orthorhombic TiNi2Si6 [Immm, #71] | TASK | electronic density of states near the Fermi level (within about 0.2 eV): 0.367 states/eV per atom
monoclinic NbMoW5 [Cm, #8], (001) in-plane biaxial strain of +3% | mBEEF | electronic density of states near the Fermi level (within about 0.2 eV): 0.416 states/eV per atom
tetragonal Zr2NbSi2 [P4/mbm, #127] | GGA-PBEsol | electronic density of states near the Fermi level (within about 0.2 eV): 0.415 states/eV per atom
cubic Cu3Ge [Pm-3m, #221] | MN12-SX | electronic density of states near the Fermi level (within about 0.2 eV): 0.230 states/eV per atom | mean Fermi velocity ⟨vF⟩: 13.14 10⁵ m/s
tetragonal TiNi3 [I4/mmm, #139] | revTPSS | electronic density of states near the Fermi level (within about 0.2 eV): 0.784 states/eV per atom | mean Fermi velocity ⟨vF⟩: 2.233 10⁵ m/s
Fe4PtNi [P6/mmm] | GGA-PBEsol | electronic density of states near the Fermi level (within about 0.2 eV): 1.260 states/eV per atom | degree of spin polarisation around EF: 34.19 % | largest local spin magnetic moment μ_spin: 1.833 Bohr magnetons | atomic orbital magnetic moment (most magnetic element): 0.045 Bohr magnetons
monoclinic MgIn [C2/m, #12] | r²SCAN | electronic density of states near the Fermi level (within about 0.2 eV): 0.394 states/eV per atom
trigonal MoRuIrO6 [P3m1, #156], biaxially strained by -3.6% in the (0001) plane, cell otherwise fixed | r²SCAN | electronic density of states near the Fermi level (within about 0.2 eV): 0.326 states/eV per atom | degree of spin polarisation around EF: -1.79 % | largest local spin magnetic moment μ_spin: 1.703 Bohr magnetons | strain-induced change in total energy: 62.62 meV atom⁻¹ | average in-plane stress (tensile positive): -30.06 GPa
monoclinic Ga3AlN2As2 [Pm, #6], (001) in-plane biaxial strain of +2% | r²SCAN | electronic density of states near the Fermi level (within about 0.2 eV): 0.018 states/eV per atom | strain-induced change in total energy: 8.386 meV atom⁻¹ | average in-plane stress (tensile positive): 4.021 GPa
orthorhombic KAsNb2O6 [Amm2, #38], at 6 GPa | TPSS | electronic density of states near the Fermi level (within about 0.2 eV): 0.394 states/eV per atom
orthorhombic Ta2Nb3Pd [Cmmm, #65] | r²SCAN | electronic density of states near the Fermi level (within about 0.2 eV): 0.889 states/eV per atom | Voigt–Reuss–Hill shear modulus: 58.19 GPa | Hill Young's modulus EH: 158.6 GPa | Poisson's ratio (Hill): 0.363 | longitudinal wave speed cL in a polycrystal: 4.777 km/s | polycrystalline shear wave velocity: 2.216 km/s
trigonal AgCu3Al6 [P3m1, #156] | HSEsol | electronic density of states near the Fermi level (within about 0.2 eV): 0.203 states/eV per atom
orthorhombic CaAg2 [Imma, #74], (001) in-plane biaxial strain of -1% | GGA-PBEsol (remark: doubtful: the k-mesh, or the interpolation on it, may be too coarse) | electronic density of states near the Fermi level (within about 0.2 eV): 0.366 states/eV per atom
tetragonal HfTiN [P4/nmm, #129], lattice fixed to that of HfCrN | DFT-LDA | electronic density of states near the Fermi level (within about 0.2 eV): 0.723 states/eV per atom
tetragonal MgZrHg [P4/nmm, #129] | rSCAN | electronic density of states near the Fermi level (within about 0.2 eV): 0.560 states/eV per atom
monoclinic ordered BaSi0.25Ge0.75 [Cm, #8], -1.6% [010] uniaxial strain | GGA-PBEsol | electronic density of states near the Fermi level (within about 0.2 eV): 0.369 states/eV per atom | strain-induced change in total energy: 1.655 meV atom⁻¹ | σ_uniaxial (tensile > 0): -1.039 GPa
MgGa [C2/m], +1.6% uniaxial strain along [001], other dimensions held | LAK | electronic density of states near the Fermi level (within about 0.2 eV): 0.351 states/eV per atom | mean Fermi velocity ⟨vF⟩: 11.37 10⁵ m/s
rhombohedral Hf4Co2Cu [R-3m, #166] | r2SCAN+rVV10 | electronic density of states near the Fermi level (within about 0.2 eV): 0.888 states/eV per atom
tetragonal Mo4NbN4 [I4/m, #87] | r2SCAN+SOC | electronic density of states near the Fermi level (within about 0.2 eV): 0.301 states/eV per atom
orthorhombic ordered W1.5Mo0.5Si [Fmm2, #42] | r²SCAN | electronic density of states near the Fermi level (within about 0.2 eV): 0.589 states/eV per atom
EuAu [Cmcm] | PBEsol+SOC (remark: doubtful: the average over energy may be far from the value at the Fermi level itself, and can even change the other way) | electronic density of states near the Fermi level (within about 0.2 eV): 2.312 states/eV per atom
Ni2AuIn2 [P3m1], at 16 GPa | DFT-LDA | electronic density of states near the Fermi level (within about 0.2 eV): 0.467 states/eV per atom
FeAu [P4/mmm] | DFT-LDA | electronic density of states near the Fermi level (within about 0.2 eV): 1.012 states/eV per atom | degree of spin polarisation around EF: -74.11 % | largest local spin magnetic moment μ_spin: 2.901 Bohr magnetons [observed: FeAu (P4/mmm): ordered moment 2.5 μB (film, for Fe)]
cubic Ti3Sn [Pm-3m, #221], (001) in-plane biaxial strain of +1.6% | GGA-PBEsol (remark: doubtful: the average over energy may be far from the value at the Fermi level itself, and can even change the other way) | electronic density of states near the Fermi level (within about 0.2 eV): 1.421 states/eV per atom